Relaxed structures from a DFT study of Ba on Al's site in AlF3 (R-3c)

They can include metastable forms and reference structures, such as a clean host or a free molecule. Learned potentials proposed many of the starting structures, and made any amorphous part.

A periodic cell (Al15BaF48, charge -1), relaxed in r2SCAN with forces of up to 0.14 eV/Å left:
64
Lattice="-4.884 -8.4593 0 -9.768 0 0 -4.884 -2.8198 -8.323" pbc="T T T"
Al -14.584 -11.25 -8.308
Al -17.083 -7.122 -8.308
Al -12.264 -7.024 -8.312
F -11.207 -8.131 -7.314
F -6.881 -5.651 -7.315
F -11.184 -3.159 -7.31
F -14.217 -9.88 -7.219
F -16.086 -8.13 -7.218
F -13.643 -7.39 -7.235
F -8.747 -7.313 -7.229
F -11.714 -5.691 -7.231
F -8.815 -3.936 -7.234
F -9.049 -9.723 -7.086
F -13.649 -4.237 -7.07
F -6.587 -2.984 -7.069
Al -14.644 -8.464 -6.22
Al -9.76 -8.454 -6.213
Al -12.187 -4.248 -6.207
Al -7.33 -4.243 -6.206
F -10.807 -9.583 -5.252
F -12.646 -2.771 -5.258
F -15.683 -9.468 -5.174
F -13.247 -8.864 -5.183
F -14.988 -7.056 -5.18
F -10.263 -7.03 -5.24
F -8.31 -5.396 -5.241
F -5.827 -4.582 -5.247
F -10.699 -4.527 -5.243
F -8.374 -8.689 -4.995
F -13.076 -5.327 -4.983
F -7.822 -2.93 -4.986
Al -9.756 -5.652 -4.234
Al -14.632 -5.653 -4.142
Al -12.2 -1.408 -4.147
Al -7.33 -1.42 -4.146
F -11.652 -8.327 -3.394
F -6.495 -5.945 -3.399
F -11.137 -2.684 -3.41
F -8.846 -6.785 -3.171
F -11.188 -5.871 -3.164
F -9.231 -4.297 -3.172
F -4.556 -4.268 -3.063
F -6.287 -2.381 -3.063
F -3.788 -1.83 -3.068
F -6.843 -8.459 -3.001
F -13.648 -6.767 -2.998
F -8.795 -1.718 -3.008
Al -11.991 -7.061 -2.132
Al -7.414 -6.873 -2.137
Al -9.875 -3.012 -2.143
Al -4.876 -2.825 -2.046
F -12.412 -8.457 -1.223
F -5.99 -6.544 -1.233
F -10.889 -1.947 -1.25
F -10.458 -7.229 -1.122
F -8.033 -5.46 -1.133
F -10.775 -4.249 -1.121
F -5.997 -3.808 -1.053
F -3.466 -3.305 -1.052
F -5.164 -1.363 -1.054
F -12.619 -5.818 -0.956
F -8.487 -3.076 -0.959
F -8.17 -8.033 -0.95
Ba -14.648 -8.482 -0.473

A periodic cell (Al15BaF48, charge +1), relaxed in r2SCAN with forces of up to 0.36 eV/Å left:
64
Lattice="-4.884 -8.4593 0 -9.768 0 0 -4.884 -2.8198 -8.323" pbc="T T T"
Ba -14.427 -2.805 -7.855
F -8.822 -9.234 -7.357
F -11.397 -3.275 -7.389
F -14.34 -9.949 -7.257
F -11.119 -8.158 -7.335
F -16.094 -8.07 -7.292
F -13.59 -7.454 -7.294
F -6.883 -5.581 -7.328
F -6.89 -3.083 -7.268
F -8.751 -7.098 -7.18
F -11.606 -5.778 -7.188
F -9 -4.029 -7.194
F -13.682 -4.768 -6.964
Al -14.662 -8.474 -6.272
Al -9.769 -8.251 -6.156
Al -7.477 -4.314 -6.186
Al -12.067 -4.397 -6.126
F -10.741 -9.588 -5.367
F -13.224 -8.872 -5.262
F -5.88 -4.559 -5.269
F -12.687 -2.848 -5.33
F -15.728 -9.499 -5.24
F -15.009 -7.036 -5.244
F -8.391 -8.702 -5.085
F -10.315 -6.961 -5.132
F -8.303 -5.456 -5.148
F -10.625 -4.467 -5.146
F -7.825 -2.918 -5.088
F -13.016 -5.387 -4.954
Al -12.198 -9.878 -4.205
Al -14.662 -5.661 -4.159
Al -12.214 -1.415 -4.172
Al -9.72 -5.618 -4.077
F -11.672 -8.368 -3.334
F -11.162 -2.568 -3.253
F -6.406 -5.991 -3.238
F -6.286 -2.439 -3.166
F -3.851 -1.81 -3.162
F -6.908 -8.501 -3.082
F -8.822 -6.785 -3.083
F -13.658 -6.717 -3.098
F -11.184 -5.833 -3.107
F -9.196 -4.242 -3.09
F -4.511 -4.247 -3.141
F -8.72 -1.717 -3.104
Al -12.127 -6.993 -2.178
Al -7.36 -7.063 -2.087
Al -9.734 -2.843 -2.125
Al -4.885 -2.83 -2.108
F -12.927 -8.288 -1.342
F -5.835 -7.087 -1.2
F -10.438 -1.521 -1.194
F -10.71 -7.359 -1.096
F -12.61 -5.631 -1.062
F -7.801 -5.612 -1.088
F -10.745 -3.944 -1.098
F -5.901 -3.886 -1.073
F -3.446 -3.168 -1.082
F -5.307 -1.41 -1.096
F -8.311 -8.138 -0.979
F -8.326 -3.097 -0.987
Al -7.306 -4.256 -0.026
Al -12.176 -4.189 -0.045
Al -4.935 -0.04 -0.018

A periodic cell (Al15BaF48, charge +3), relaxed in r2SCAN with forces of up to 0.29 eV/Å left:
64
Lattice="-4.884 -8.4593 0 -9.768 0 0 -4.884 -2.8198 -8.323" pbc="T T T"
Al -17.088 -7.081 -8.286
Al -12.201 -7.067 -8.283
Ba -9.647 -10.471 -8.212
F -6.605 -3.241 -7.473
F -11.32 -3.114 -7.38
F -11.065 -8.257 -7.26
F -16.09 -8.164 -7.273
F -6.873 -5.686 -7.333
F -8.886 -4.004 -7.286
F -14.287 -9.937 -7.236
F -13.575 -7.474 -7.233
F -8.752 -7.41 -7.184
F -11.725 -5.678 -7.235
F -13.638 -3.979 -7.125
F -8.815 -9.714 -6.307
Al -7.367 -4.311 -6.334
Al -14.659 -8.502 -6.216
Al -12.129 -4.224 -6.209
Al -9.779 -8.213 -5.952
F -5.852 -4.569 -5.34
F -10.614 -4.373 -5.255
F -7.664 -2.877 -5.324
F -15.028 -7.058 -5.203
F -10.429 -6.833 -5.187
F -8.281 -5.409 -5.246
F -13.119 -5.32 -5.169
F -15.722 -9.486 -5.122
F -13.237 -8.853 -5.147
F -12.524 -2.865 -5.066
F -10.802 -9.316 -4.971
F -8.325 -8.453 -4.802
Al -14.642 -5.609 -4.261
Al -9.727 -5.514 -4.248
Al -7.381 -1.553 -4.217
Al -12.16 -1.461 -4.014
F -6.553 -5.905 -3.402
F -8.848 -2.077 -3.385
F -8.97 -6.793 -3.181
F -11.197 -5.659 -3.188
F -13.574 -6.664 -3.126
F -9.125 -4.389 -3.075
F -4.562 -4.275 -3.132
F -6.366 -2.49 -3.101
F -3.873 -1.8 -3.088
F -6.9 -8.491 -2.961
F -11.186 -2.549 -2.968
F -11.997 -8.502 -2.871
Al -12.036 -6.789 -2.255
Al -7.543 -6.988 -2.189
Al -9.693 -3.049 -2.135
Al -4.916 -2.857 -2.063
F -8.536 -0.619 -1.753
F -5.798 -6.778 -1.69
F -9.881 -1.304 -1.275
F -10.817 -7.354 -1.111
F -7.816 -5.63 -1.052
F -5.317 -1.406 -1.073
F -8.343 -8.061 -1.011
F -12.702 -5.783 -0.96
F -10.75 -3.971 -1.029
F -5.914 -3.939 -1.018
F -3.477 -3.29 -1.043
F -8.339 -3.166 -0.998
Al -4.91 -0.027 -0.002

A periodic cell (Al15BaF48, atomic moments summing to 0.9 μB), relaxed in r2SCAN with forces of up to 0.20 eV/Å left:
64
Lattice="-4.884 -8.4593 0 -9.768 0 0 -4.884 -2.8198 -8.323" pbc="T T T"
Ba -4.736 -2.847 -7.873
F -11.071 -8.187 -7.362
F -6.885 -5.521 -7.359
F -11.389 -3.28 -7.389
F -14.349 -9.945 -7.261
F -16.077 -8.031 -7.283
F -13.555 -7.477 -7.289
F -8.721 -9.304 -7.206
F -8.743 -7.064 -7.187
F -11.546 -5.81 -7.189
F -9.035 -4.041 -7.199
F -6.97 -2.956 -7.198
F -13.613 -4.797 -7.014
Al -14.652 -8.471 -6.278
Al -9.711 -8.257 -6.177
Al -12.091 -4.421 -6.15
Al -7.497 -4.265 -6.202
F -10.726 -9.572 -5.346
F -13.227 -8.884 -5.263
F -14.982 -7.027 -5.259
F -5.872 -4.541 -5.299
F -12.688 -2.841 -5.338
F -15.727 -9.484 -5.249
F -8.313 -5.426 -5.159
F -10.648 -4.486 -5.151
F -10.299 -6.974 -5.146
F -8.377 -8.654 -5.013
F -7.847 -2.927 -5.025
F -13.007 -5.365 -4.917
Al -12.191 -9.867 -4.196
Al -14.657 -5.651 -4.17
Al -12.208 -1.424 -4.178
Al -9.736 -5.628 -4.088
F -11.679 -8.36 -3.345
F -6.42 -5.988 -3.288
F -11.157 -2.594 -3.297
F -6.28 -2.433 -3.163
F -3.847 -1.816 -3.165
F -6.892 -8.515 -3.078
F -8.816 -6.778 -3.092
F -13.682 -6.716 -3.079
F -11.191 -5.869 -3.094
F -9.223 -4.251 -3.09
F -4.524 -4.242 -3.141
F -8.717 -1.717 -3.093
Al -12.159 -7.023 -2.152
Al -7.345 -7.058 -2.101
Al -9.751 -2.843 -2.124
Al -4.883 -2.827 -2.111
F -12.924 -8.308 -1.307
F -5.863 -7.094 -1.208
F -10.468 -1.538 -1.235
F -10.711 -7.357 -1.088
F -7.802 -5.604 -1.101
F -10.763 -3.959 -1.099
F -5.894 -3.889 -1.085
F -3.443 -3.162 -1.098
F -5.31 -1.41 -1.107
F -8.334 -8.135 -1.006
F -12.628 -5.638 -1.034
F -8.327 -3.124 -0.996
Al -7.282 -4.264 -0.025
Al -2.429 -4.177 -0.03
Al -4.938 -0.046 -0.019

A periodic cell (Al15BaF48, charge +2, atomic moments summing to 0.9 μB), relaxed in r2SCAN with forces of up to 0.16 eV/Å left:
64
Lattice="-4.884 -8.4593 0 -9.768 0 0 -4.884 -2.8198 -8.323" pbc="T T T"
F -7.226 -3.233 -7.49
Ba -5.022 -2.648 -7.524
F -11.012 -8.2 -7.366
F -14.318 -9.942 -7.297
F -16.044 -8.05 -7.344
F -13.536 -7.457 -7.294
F -6.865 -5.593 -7.285
F -13.45 -4.577 -7.262
F -11.303 -3.234 -7.311
F -8.752 -7.041 -7.184
F -11.589 -5.785 -7.174
F -9.041 -4.081 -7.169
F -8.595 -9.29 -7.118
Al -14.642 -8.467 -6.289
Al -9.658 -8.196 -6.137
Al -7.485 -4.4 -6.114
Al -12.089 -4.343 -6.119
F -15.723 -9.475 -5.253
F -10.681 -9.548 -5.345
F -13.199 -8.885 -5.291
F -15.007 -7.024 -5.27
F -5.838 -4.521 -5.348
F -12.702 -2.805 -5.31
F -7.728 -2.914 -5.156
F -10.368 -6.955 -5.137
F -8.349 -5.478 -5.091
F -10.66 -4.462 -5.118
F -13.087 -5.34 -5.016
F -8.356 -8.576 -4.949
Al -17.075 -9.86 -4.157
Al -12.159 -9.857 -4.218
Al -4.9 -5.655 -4.18
Al -9.817 -5.636 -4.046
F -11.764 -8.371 -3.269
F -6.447 -5.972 -3.288
F -11.131 -2.524 -3.221
F -6.261 -2.429 -3.182
F -8.691 -1.764 -3.183
F -13.762 -6.759 -3.069
F -8.896 -6.788 -3.066
F -11.274 -5.86 -3.066
F -9.244 -4.277 -3.069
F -4.521 -4.257 -3.143
F -3.832 -1.8 -3.146
F -6.877 -8.495 -3.043
Al -12.27 -7.017 -2.161
Al -9.678 -2.829 -2.15
Al -7.402 -7.039 -2.14
Al -4.874 -2.827 -2.111
F -5.887 -7.159 -1.21
F -10.098 -1.332 -1.25
F -13.073 -8.305 -1.124
F -8.436 -8.101 -1.064
F -7.78 -5.635 -1.078
F -5.872 -3.898 -1.071
F -10.759 -3.777 -1.056
F -3.435 -3.132 -1.074
F -5.332 -1.419 -1.077
F -10.903 -7.407 -1.045
F -12.674 -5.62 -1.04
F -8.279 -3.152 -1.031
Al -7.264 -4.28 -0.029
Al -2.433 -4.181 -0.031
Al -4.99 -0.023 -0.035

A periodic cell (Al15BaF48, charge +2, atomic moments summing to 1 μB), relaxed in r2SCAN with forces of up to 0.24 eV/Å left:
64
Lattice="-4.884 -8.4593 0 -9.768 0 0 -4.884 -2.8198 -8.323" pbc="T T T"
Ba -5.006 -2.666 -7.566
F -7.228 -3.201 -7.465
F -11.009 -8.211 -7.372
F -14.315 -9.942 -7.293
F -16.053 -8.047 -7.334
F -13.534 -7.457 -7.288
F -6.881 -5.579 -7.294
F -13.454 -4.567 -7.253
F -11.303 -3.231 -7.313
F -8.758 -7.042 -7.185
F -11.581 -5.789 -7.178
F -9.049 -4.079 -7.167
F -8.577 -9.305 -7.058
Al -14.643 -8.465 -6.286
Al -9.677 -8.176 -6.138
Al -12.082 -4.353 -6.129
Al -7.503 -4.393 -6.116
F -10.684 -9.535 -5.342
F -13.197 -8.877 -5.286
F -15.015 -7.025 -5.267
F -5.851 -4.52 -5.344
F -12.692 -2.81 -5.302
F -15.717 -9.48 -5.246
F -10.376 -6.953 -5.128
F -8.353 -5.478 -5.092
F -10.661 -4.466 -5.116
F -7.737 -2.91 -5.147
F -8.344 -8.572 -4.967
F -13.087 -5.347 -5.028
Al -12.167 -9.854 -4.211
Al -14.663 -5.653 -4.186
Al -12.18 -1.417 -4.151
Al -9.816 -5.634 -4.043
F -11.756 -8.373 -3.268
F -6.441 -5.973 -3.279
F -4.515 -4.253 -3.151
F -11.133 -2.538 -3.215
F -6.26 -2.43 -3.188
F -8.698 -1.768 -3.18
F -3.837 -1.794 -3.155
F -6.891 -8.494 -3.054
F -13.749 -6.753 -3.076
F -8.896 -6.797 -3.076
F -11.272 -5.854 -3.062
F -9.236 -4.284 -3.065
Al -12.26 -7.016 -2.163
Al -7.41 -7.04 -2.138
Al -9.674 -2.842 -2.148
Al -4.875 -2.827 -2.115
F -10.118 -1.341 -1.267
F -5.877 -7.142 -1.231
F -13.052 -8.303 -1.141
F -8.424 -8.11 -1.057
F -7.79 -5.635 -1.081
F -5.871 -3.902 -1.075
F -3.436 -3.136 -1.08
F -5.329 -1.418 -1.081
F -10.887 -7.4 -1.048
F -12.68 -5.629 -1.025
F -10.758 -3.781 -1.049
F -8.282 -3.149 -1.027
Al -7.267 -4.278 -0.033
Al -2.438 -4.178 -0.027
Al -4.986 -0.026 -0.032

A periodic cell (Al15BaF48, charge -1), relaxed in HSE06 with forces of up to 0.14 eV/Å left:
64
Lattice="-4.884 -8.4593 0 -9.768 0 0 -4.884 -2.8198 -8.323" pbc="T T T"
Al -14.585 -11.25 -8.311
Al -17.082 -7.125 -8.309
Al -12.263 -7.024 -8.312
F -11.199 -8.122 -7.32
F -6.896 -5.652 -7.32
F -11.184 -3.169 -7.322
F -14.226 -9.882 -7.221
F -16.079 -8.124 -7.219
F -13.632 -7.399 -7.227
F -8.74 -7.325 -7.232
F -11.726 -5.692 -7.231
F -8.813 -3.924 -7.232
F -9.072 -9.727 -7.081
F -13.641 -4.21 -7.069
F -6.572 -3.003 -7.066
Al -14.643 -8.467 -6.219
Al -9.76 -8.453 -6.211
Al -12.187 -4.246 -6.208
Al -7.331 -4.244 -6.206
F -10.813 -9.575 -5.253
F -5.829 -4.596 -5.254
F -12.633 -2.767 -5.262
F -15.691 -9.459 -5.177
F -13.254 -8.879 -5.183
F -14.974 -7.057 -5.183
F -10.254 -7.029 -5.24
F -8.316 -5.388 -5.241
F -10.704 -4.532 -5.242
F -8.379 -8.699 -4.992
F -13.087 -5.313 -4.983
F -7.81 -2.928 -4.985
Al -9.758 -5.65 -4.234
Al -14.633 -5.655 -4.143
Al -12.199 -1.407 -4.146
Al -7.33 -1.421 -4.144
F -11.66 -8.329 -3.394
F -6.487 -5.954 -3.398
F -11.132 -2.671 -3.406
F -8.84 -6.775 -3.171
F -11.192 -5.88 -3.171
F -9.242 -4.293 -3.171
F -4.57 -4.267 -3.067
F -6.277 -2.373 -3.067
F -3.783 -1.845 -3.072
F -6.855 -8.463 -2.999
F -13.648 -6.756 -2.999
F -8.779 -1.722 -2.998
Al -11.995 -7.063 -2.134
Al -7.411 -6.875 -2.135
Al -9.873 -3.005 -2.139
Al -4.875 -2.827 -2.048
F -12.431 -8.442 -1.222
F -5.995 -6.564 -1.228
F -10.865 -1.939 -1.24
F -10.46 -7.239 -1.13
F -8.024 -5.457 -1.134
F -10.783 -4.244 -1.127
F -6 -3.798 -1.052
F -3.47 -3.314 -1.053
F -5.154 -1.365 -1.056
F -12.614 -5.823 -0.951
F -8.491 -3.081 -0.952
F -8.174 -8.029 -0.949
Ba -14.646 -8.475 -0.464

A periodic cell (Al15BaF48, net moment 1 μB), relaxed in HSE06 with forces of up to 0.13 eV/Å left:
64
Lattice="-4.884 -8.4593 0 -9.768 0 0 -4.884 -2.8198 -8.323" pbc="T T T"
Al -14.652 -11.251 -8.285
Al -12.232 -7.059 -8.277
Al -7.349 -7.025 -8.29
F -6.863 -5.594 -7.352
F -14.34 -9.845 -7.252
F -16.114 -8.074 -7.253
F -11.19 -8.138 -7.297
F -8.777 -3.847 -7.267
F -11.268 -3.186 -7.344
F -6.39 -3.015 -7.281
F -13.639 -7.415 -7.229
F -8.762 -7.279 -7.236
F -11.735 -5.736 -7.163
F -9.127 -9.698 -6.991
F -13.676 -4.264 -7.015
Al -7.236 -4.128 -6.327
Al -14.689 -8.428 -6.213
Al -9.776 -8.372 -6.169
Al -12.207 -4.281 -6.158
F -8.23 -5.272 -5.291
F -10.667 -4.443 -5.268
F -12.644 -2.764 -5.26
F -15.726 -9.434 -5.175
F -15.031 -7.002 -5.191
F -10.236 -6.921 -5.229
F -5.826 -4.51 -5.249
F -7.765 -2.812 -5.151
F -10.848 -9.37 -5.103
F -13.293 -8.811 -5.149
F -8.385 -8.626 -4.999
F -13.079 -5.332 -4.937
Al -9.646 -5.527 -4.297
Al -7.369 -9.833 -4.155
Al -4.922 -5.592 -4.171
Al -7.381 -1.408 -4.142
F -6.446 -5.922 -3.297
F -11.225 -2.62 -3.333
F -8.837 -6.672 -3.187
F -11.133 -5.744 -3.235
F -9.228 -4.194 -3.185
F -11.93 -8.364 -3.05
F -4.536 -4.256 -3.064
F -6.294 -2.42 -3.145
F -3.859 -1.812 -3.116
F -8.819 -1.729 -3.052
F -6.932 -8.457 -3.015
F -13.685 -6.708 -2.984
Al -12.045 -6.778 -2.283
Al -9.93 -2.932 -2.15
Al -7.427 -6.919 -2.125
Al -4.902 -2.822 -2.076
F -10.865 -4.142 -1.161
F -10.658 -1.719 -1.2
F -10.936 -7.416 -1.057
F -6.059 -6.88 -1.129
F -7.948 -5.464 -1.123
F -3.479 -3.239 -1.063
F -5.142 -1.348 -1.074
F -8.434 -7.94 -1.031
F -12.7 -5.76 -0.986
F -5.978 -3.824 -1.044
F -7.281 -1.612 -1.019
F -8.55 -3.147 -0.927
Ba -14.124 -8.377 -0.497

A periodic cell (Al15BaF48, charge +1), relaxed in HSE06 with forces of up to 0.11 eV/Å left:
64
Lattice="-4.884 -8.4593 0 -9.768 0 0 -4.884 -2.8198 -8.323" pbc="T T T"
Ba -14.356 -2.8 -7.864
F -8.995 -9.268 -7.568
F -11.403 -3.281 -7.388
F -14.358 -9.945 -7.259
F -16.104 -8.081 -7.287
F -11.162 -8.114 -7.3
F -13.622 -7.45 -7.312
F -6.921 -5.614 -7.31
F -8.76 -7.195 -7.201
F -11.693 -5.745 -7.189
F -8.977 -3.996 -7.184
F -6.747 -3.141 -7.24
F -13.814 -4.653 -7.042
Al -14.668 -8.475 -6.271
Al -9.808 -8.252 -6.151
Al -7.463 -4.304 -6.184
Al -12.052 -4.384 -6.11
F -10.747 -9.591 -5.388
F -13.23 -8.878 -5.27
F -12.676 -2.853 -5.34
F -15.727 -9.497 -5.231
F -8.398 -8.789 -5.188
F -15.004 -7.046 -5.237
F -5.896 -4.588 -5.238
F -10.282 -6.958 -5.119
F -8.3 -5.439 -5.141
F -10.622 -4.479 -5.137
F -7.816 -2.907 -5.091
F -13.069 -5.347 -5.024
Al -12.204 -9.874 -4.202
Al -12.208 -1.421 -4.167
Al -4.904 -5.668 -4.147
Al -9.694 -5.61 -4.056
F -11.672 -8.369 -3.351
F -6.376 -6.025 -3.198
F -11.153 -2.541 -3.229
F -6.279 -2.422 -3.166
F -3.848 -1.824 -3.174
F -6.931 -8.503 -3.09
F -8.795 -6.776 -3.068
F -13.629 -6.697 -3.116
F -11.164 -5.839 -3.107
F -4.523 -4.252 -3.129
F -9.202 -4.221 -3.078
F -8.718 -1.704 -3.096
Al -12.11 -7.007 -2.193
Al -7.33 -7.076 -2.059
Al -9.732 -2.814 -2.11
Al -4.887 -2.834 -2.105
F -12.959 -8.229 -1.319
F -10.695 -7.387 -1.111
F -5.835 -7.164 -1.11
F -12.56 -5.627 -1.074
F -7.774 -5.619 -1.077
F -10.739 -3.909 -1.083
F -5.913 -3.868 -1.056
F -3.451 -3.182 -1.077
F -10.345 -1.492 -1.107
F -5.283 -1.413 -1.09
F -8.291 -8.137 -0.959
F -8.322 -3.097 -0.991
Al -12.167 -4.194 -0.051
Al -7.327 -4.249 -0.029
Al -4.91 -0.042 -0.019

A periodic cell (Al15BaF48, charge +1), relaxed in HSE06:
64
Lattice="-4.884 -8.4593 0 -9.768 0 0 -4.884 -2.8198 -8.323" pbc="T T T"
Ba -14.442 -2.839 -7.895
F -11.392 -3.207 -7.466
F -6.97 -5.572 -7.377
F -14.363 -9.924 -7.295
F -8.878 -9.039 -7.334
F -16.076 -8.023 -7.302
F -13.572 -7.429 -7.263
F -11.157 -8.134 -7.247
F -8.747 -7.186 -7.211
F -11.501 -5.723 -7.221
F -9.055 -4.008 -7.197
F -6.909 -2.979 -7.172
F -13.595 -4.833 -6.73
Al -14.657 -8.474 -6.283
Al -11.893 -4.312 -6.199
Al -7.518 -4.246 -6.216
Al -9.892 -8.332 -6.007
F -12.626 -2.863 -5.368
F -10.787 -9.685 -5.344
F -15.765 -9.463 -5.267
F -13.254 -8.912 -5.265
F -5.909 -4.586 -5.3
F -15.009 -7.034 -5.243
F -8.312 -5.451 -5.182
F -10.297 -6.931 -5.121
F -13.012 -5.403 -5.061
F -10.582 -4.447 -5.111
F -8.463 -8.754 -5.029
F -7.89 -2.953 -5.005
Al -7.36 -1.448 -4.172
Al -5.029 -5.675 -4.13
Al -12.191 -1.423 -4.143
Al -9.672 -5.601 -4.033
F -11.671 -8.367 -3.417
F -11.13 -2.586 -3.3
F -13.639 -6.652 -3.17
F -6.489 -5.973 -3.245
F -4.541 -4.258 -3.191
F -3.829 -1.872 -3.167
F -6.91 -8.502 -3.087
F -8.812 -6.785 -3.059
F -11.186 -5.837 -3.131
F -9.157 -4.226 -3.059
F -6.302 -2.443 -3.138
F -8.732 -1.683 -3.07
Al -12.124 -7.043 -2.209
Al -4.892 -2.854 -2.117
Al -9.731 -2.807 -2.112
Al -7.337 -7.063 -2.046
F -12.934 -8.273 -1.372
F -10.672 -7.378 -1.165
F -5.875 -7.116 -1.169
F -10.436 -1.576 -1.162
F -12.565 -5.657 -1.066
F -7.816 -5.598 -1.053
F -10.677 -3.997 -1.134
F -5.89 -3.921 -1.076
F -3.441 -3.232 -1.113
F -5.269 -1.431 -1.108
F -8.293 -8.158 -0.988
F -8.31 -3.059 -0.927
Al -12.087 -4.191 -0.134
Al -4.898 -0.024 -0.071
Al -7.295 -4.246 -0.015

A periodic cell (Al15BaF48, charge +3), relaxed in HSE06 with forces of up to 0.14 eV/Å left:
64
Lattice="-4.884 -8.4593 0 -9.768 0 0 -4.884 -2.8198 -8.323" pbc="T T T"
Al -12.208 -7.074 -8.287
Al -9.84 -2.872 -8.314
Ba -9.708 -10.353 -8.117
F -6.904 -5.617 -7.404
F -11.376 -3.137 -7.382
F -6.602 -3.138 -7.363
F -14.368 -9.924 -7.282
F -11.056 -8.193 -7.289
F -16.099 -8.106 -7.277
F -13.591 -7.485 -7.265
F -11.838 -5.645 -7.262
F -8.912 -3.966 -7.253
F -8.767 -7.37 -7.215
F -13.749 -3.823 -7.022
F -8.632 -9.639 -6.434
Al -7.399 -4.281 -6.31
Al -14.671 -8.503 -6.237
Al -12.201 -4.209 -6.197
Al -9.767 -8.17 -5.972
F -8.335 -5.465 -5.31
F -5.917 -4.629 -5.301
F -10.671 -4.407 -5.281
F -10.739 -9.463 -5.214
F -13.229 -8.898 -5.24
F -15.011 -7.076 -5.201
F -10.493 -6.873 -5.161
F -7.719 -2.903 -5.203
F -15.735 -9.473 -5.128
F -13.143 -5.31 -5.138
F -12.528 -2.848 -5.035
F -8.35 -8.47 -4.852
Al -9.758 -5.528 -4.285
Al -14.658 -5.633 -4.25
Al -7.326 -1.465 -4.217
Al -12.151 -1.455 -4.008
F -6.512 -6.004 -3.31
F -11.852 -8.398 -3.18
F -8.991 -6.772 -3.185
F -11.183 -5.632 -3.161
F -9.081 -4.337 -3.216
F -8.762 -1.901 -3.221
F -13.615 -6.695 -3.094
F -4.593 -4.29 -3.134
F -6.312 -2.432 -3.127
F -3.851 -1.806 -3.081
F -6.935 -8.504 -2.951
F -11.116 -2.467 -2.949
Al -12.026 -6.863 -2.339
Al -7.595 -7.026 -2.183
Al -9.655 -3.088 -2.209
Al -4.915 -2.863 -2.079
F -5.787 -6.944 -1.613
F -9.663 -1.231 -1.16
F -8.327 -0.852 -1.162
F -10.896 -7.469 -1.134
F -10.739 -3.952 -1.083
F -3.47 -3.318 -1.093
F -8.386 -8.078 -1.007
F -12.663 -5.821 -0.985
F -7.777 -5.672 -1.048
F -5.929 -3.922 -1.022
F -8.364 -3.253 -1.039
F -5.311 -1.448 -1.046
Al -12.192 -4.242 -0.004

A periodic cell (Al15BaF48, charge +3), relaxed in HSE06 with forces of up to 0.16 eV/Å left:
64
Lattice="-4.884 -8.4593 0 -9.768 0 0 -4.884 -2.8198 -8.323" pbc="T T T"
Al -12.228 -7.081 -8.301
Al -9.865 -2.91 -8.272
Ba -9.662 -10.406 -8.05
F -6.627 -3.22 -7.459
F -6.91 -5.653 -7.386
F -11.386 -3.148 -7.365
F -14.391 -9.929 -7.268
F -11.098 -8.219 -7.335
F -16.112 -8.094 -7.263
F -8.828 -7.295 -7.275
F -11.754 -5.695 -7.268
F -13.604 -7.455 -7.241
F -8.935 -3.996 -7.217
F -13.695 -3.997 -7.019
F -8.465 -9.408 -6.278
Al -7.372 -4.288 -6.328
Al -14.682 -8.496 -6.235
Al -12.196 -4.261 -6.208
Al -9.825 -8.118 -6.057
F -10.718 -9.439 -5.251
F -8.307 -5.458 -5.276
F -5.883 -4.649 -5.299
F -10.652 -4.389 -5.272
F -13.235 -8.9 -5.247
F -15.011 -7.08 -5.162
F -10.507 -6.851 -5.171
F -7.678 -2.901 -5.232
F -15.762 -9.454 -5.107
F -13.023 -5.397 -5.094
F -12.533 -2.874 -5.026
F -8.375 -8.3 -4.829
Al -14.559 -5.619 -4.293
Al -9.758 -5.517 -4.285
Al -7.315 -1.467 -4.241
Al -12.13 -1.506 -3.979
F -6.539 -5.914 -3.304
F -11.847 -8.4 -3.207
F -8.994 -6.783 -3.179
F -9.076 -4.344 -3.202
F -4.553 -4.285 -3.162
F -6.296 -2.432 -3.154
F -8.753 -1.924 -3.247
F -13.627 -6.704 -3.061
F -11.171 -5.647 -3.144
F -3.868 -1.784 -3.105
F -6.986 -8.499 -2.948
F -11.106 -2.474 -2.921
Al -12.028 -6.872 -2.328
Al -9.636 -3.09 -2.197
Al -7.674 -7.068 -2.099
Al -4.921 -2.872 -2.088
F -5.934 -6.76 -1.717
F -9.632 -1.217 -1.202
F -8.297 -0.846 -1.199
F -10.911 -7.501 -1.126
F -10.722 -3.953 -1.074
F -5.956 -3.965 -1.08
F -3.457 -3.305 -1.128
F -8.428 -8.138 -0.967
F -12.65 -5.809 -0.977
F -7.927 -5.668 -1.032
F -8.347 -3.228 -1.034
F -5.333 -1.482 -1.03
Al -12.196 -4.242 -0.021
